Q: What does PET-OMat-S (machine-learned potential) give for PbFe$_{2}$SnO$_{6}$ (space group R3) (+6.75% [1$\bar{1}$00]/[11$\bar{2}$0] shear strain)?
A: The strain energy per atom is 11.05 meV per atom and the shear stress σ$_{s}$ is 4.161 GPa.

Task: estimate the HSE06 hybrid DFT result for barium triselenide (BaSe$_{3}$) (space group P$\bar{4}$2$_{1}$m) (+3% strain along the [100] axis, no transverse cell relaxation).
Answer: calculated lowest direct band-gap energy E$_{dir}$ 1.764 eV
Measurements on unstrained BaSe3 (P-421m) find a smallest direct gap of 1.7 eV (powder, optical absorption edge).

Task: estimate the DFT (PBE) result for zirconium germanate (ZrGeO$_{4}$) (space group P2$_{1}$2$_{1}$2).
Answer: calculated band gap E$_{g}$ 2.87 eV

Q: What does DFT (PBEsol) give for Co$_{3}$PtSi$_{8}$ (space group C2/m) (constrained to the Co$_{3}$NiSi$_{8}$ lattice)?
A: The DOS within ~0.4 eV of E$_{F}$ is 0.251 states/eV per atom.

Q: What does MACE-MPA-0 (machine-learned potential) give for HgZnS$_{2}$ (space group P$\bar{6}$m2)?
A: The lowest ω$_{opt}$(Γ) (< 0 if imaginary) is -187.0 cm⁻¹.

Task: estimate the r2SCAN+rVV10 result for ScGe$_{2}$SbTe$_{5}$ (space group P3m1).
Answer: electron effective mass m* 0.22 mₑ

Task: estimate the r2SCAN meta-GGA result for WV3Si2Ge2 (space group Pm).
Answer: DOS within ~0.2 eV of E$_{F}$ 0.584 states/eV per atom

Q: What does Stillinger-Weber (force field) give for Cd3HgSe2Te2 (space group Pmm2) (-1% biaxial strain in the (001) plane)?
A: The strain energy per atom is 1.319 meV per atom and the mean in-plane stress σ$_{∥}$ (positive = tensile) is -0.688 GPa.

Task: estimate the DFT-LDA result for cubic strontium hafnate (remark: doubtful: it includes the strain energy of another functional's geometry).
Answer: energy difference ΔE with respect to the Cmcm phase 41.35 meV per atom

Task: estimate the DFT (PBE) result for TaVS$_{5}$ (space group Pm).
Answer: lattice parameter a 4.637 Å, b-axis length 4.446 Å, c-axis lattice parameter 7.626 Å, D$_{calc}$ 4.166 g/cm3, average distance from each atom to its closest neighbor 2.330 Å and β angle of the conventional unit cell 96.09 degrees

Q: What does PBE+D2 give for FeCoPdNi (space group Pmmm)?
A: The DOS within ~0.2 eV of E$_{F}$ is 0.776 states/eV per atom, the mean Fermi velocity ⟨v$_{F}$⟩ is 3.328 10⁵ m/s, the electron spin polarization in an energy window around E$_{F}$ is -61.40 % and the largest atomic spin magnetic moment is 2.968 Bohr magnetons.

Q: What does GFN1-xTB (tight binding) give for WZrS$_{4}$ (space group P$\bar{6}$m2) (remark: doubtful: it relaxed to a cell whose proportions differ from the given one's by over 8%)?
A: The C$_{33}$ is 78.62 GPa and the C$_{44}$ is 9.01 GPa.

Q: What does PET-OMat-S (machine-learned potential) give for α-magnesium antimonide (remark: without LO-TO splitting)?
A: The maximum zone-center phonon frequency (no LO-TO splitting) is 238 cm⁻¹.

Task: estimate the HSE06@PBE result for In2GeSiO7 (space group Cm) (+1% biaxial strain in the (001) plane).
Answer: calculated lowest direct band-gap energy E$_{dir}$ 4.235 eV

Task: estimate the DFT (PBEsol) result for CdHgZnSe$_{3}$ (space group Imm2) (-0.75% [100] uniaxial strain).
Answer: longest Cd–neighbour distance in the first coordination sphere 2.622 Å and average strain perpendicular to the loading direction 0.252 %

Q: What does SevenNet-0 (machine-learned potential) give for Hf$_{2}$ZrNbN$_{4}$ (space group P2/m)?
A: The lowest ω$_{opt}$(Γ) (< 0 if imaginary) is -42.86 cm⁻¹.

Task: estimate the r2SCAN meta-GGA result for hcp Y (space group P63/mmc) (remark: without LO-TO splitting).
Answer: maximum zone-center phonon frequency (no LO-TO splitting) 159 cm⁻¹

Task: estimate the r2SCAN meta-GGA result for Ta2AsP (space group Imm2) (-3% biaxial strain in the (001) plane, other dimensions held).
Answer: DOS within ~0.2 eV of E$_{F}$ 0.114 states/eV per atom, strain energy per atom 50.89 meV per atom and mean in-plane stress σ$_{∥}$ (positive = tensile) -17.48 GPa

Task: estimate the DFT (PBEsol) result for Zr$_{4}$AlCd (space group P$\bar{6}$m2).
Answer: average volume per atom 20.7 Å³ per atom

Q: What does r2SCAN meta-GGA give for a sheet of W3MoTe8?
A: The calculated lowest direct band-gap energy E$_{dir}$ is 1.122 eV.

Task: estimate the HSE03 result for ScPb$_{2}$NbO$_{6}$ (space group Pmm2).
Answer: calculated band gap E$_{g}$ 3.24 eV
In the lab, ScPb2NbO6 (alloy, Pm-3m) shows a band gap of 3.2 eV (optical absorption edge).

Task: estimate the PET-OMat-S (machine-learned potential) result for Fe3Co4Ni2Sn3 (space group P-3m1).
Answer: formation energy per atom -0.02 eV/atom

Task: estimate the WC result for tetrairon nitride (Fe$_{4}$N) (space group Pm$\bar{3}$m).
Answer: net spin moment 1.48 Bohr magnetons per atom
When it is measured, the saturation moment per atom is 1.78 μB.

Task: estimate the PET-OMAD-S (machine-learned potential) result for Tl$_{2}$In$_{2}$IClBr$_{2}$ (space group P4mm) (-1.2% [110] uniaxial strain).
Answer: strain energy per atom 0.359 meV per atom and axial stress under uniaxial loading (tensile positive) -0.310 GPa

Q: What does r2SCAN meta-GGA give for CsRbPtI6 (space group F-43m) (-2.4% biaxial strain in the (111) plane, other dimensions held)?
A: The strain energy per atom is 4.936 meV per atom and the mean in-plane stress σ$_{∥}$ (positive = tensile) is -0.833 GPa.

Task: estimate the GFN1-xTB (tight binding) result for 6H-SiC (space group P63mc) (+2% biaxial strain in the (0001) plane, other dimensions held).
Answer: electron effective mass m* 0.62 mₑ
When unstrained SiC (6H, P63mc) is measured, the electron mass is 0.69 m_e.

Task: estimate the mBJ result for lanthanum yttrium oxide (LaYO$_{3}$) (space group P$\bar{3}$m1) (remark: doubtful).
Answer: electron effective mass m* 2.97 mₑ

Task: estimate the HSE06@PBE result for HAlO$_{2}$ (space group Pmmn).
Answer: calculated band gap E$_{g}$ 6.85 eV

Task: estimate the rev-vdW-DF2 result for ScHfMn$_{4}$ (space group F$\bar{4}$3m) (remark: doubtful: it includes the strain energy of another functional's geometry).
Answer: formation energy per atom -0.24 eV/atom

Task: estimate the GFN1-xTB (tight binding) result for Ga2PAs (space group Pm).
Answer: average volume per atom 23.2 Å³ per atom

Q: What does GFN1-xTB (tight binding) give for InGa$_{3}$Al$_{2}$P$_{6}$ (space group Pm) (+1% [010] uniaxial strain)?
A: The average volume per atom is 22.6 Å³ per atom.

Task: estimate the DFT (PBE) result for a 2D form of titanium diselenide (TiSe$_{2}$) (-1% in-plane biaxial strain).
Answer: average distance from each atom to its closest neighbor 2.559 Å, vertical distance between the top and bottom atoms 3.138 Å, shortest center-to-vertex distance in the Ti coordination polyhedron 2.559 Å and longest Ti–neighbour distance in the first coordination sphere 2.559 Å